Simulation summary

## copper(II) fluoride, 2D sheet
PBE results
largest spin moment on one atom: 0.698 μB

## Ga2AlN3 (Cc, monoclinic), biaxially strained by -1% in the (001) plane
PBE results
longest distance from Al to its first shell of neighbours: 1.906 Å
strain normal to the (001) plane: 0.393 %

## K4BeP2 (R-3m)
PBE results
electron effective mass: 0.30 electron masses

## CaMnBi2 (I-4m2, tetragonal), +4.5% strain along the [100] axis, no transverse cell relaxation
PBE results
magnetic moment: 0.00 μB per atom

## AuAg9InSn (Pm, monoclinic)
vdW-DF-cx results
formation energy: -0.03 eV per atom

## BaCaZrTiO6 (F-43m)
HSE06 results
calculated band gap: 3.91 eV

## zinc-blende ZnS (F-43m, cubic), uniaxial strain ∥ [111]: +2%
HSE06@PBE results
calculated smallest direct gap: 3.282 eV
lab value: unstrained ZnS (F-43m): band gap 3.7 eV (295 K, optical transmission)

## MoCSi (I4mm, tetragonal), biaxially strained by +1.6% in the (001) plane
r²SCAN results
remark: without LO-TO splitting
highest zone-center phonon: 504 cm⁻¹

## GaY2N3 (P3m1, trigonal)
MACE-MPA-0 (machine-learned potential) results
lowest optical phonon at the zone centre (negative if imaginary): 59.66 cm⁻¹

## NiAg2Cu4 (I4mm, tetragonal)
EAM (force field) results
remark: doubtful: it relaxed to a cell whose proportions differ from the given one's by over 8%
volume: 13.6 Å³ per atom

## β-Si3N4 (P63/m), +1.6% biaxial strain in the (11-20) plane
PBEsol results
static dielectric constant: 8.4
lab value: unstrained Si3N4 (β, P63/m): static permittivity 7.9 (ceramic, 298 K)

## ZrSSe, 2D sheet
r²SCAN results
ionization energy: 6.23 eV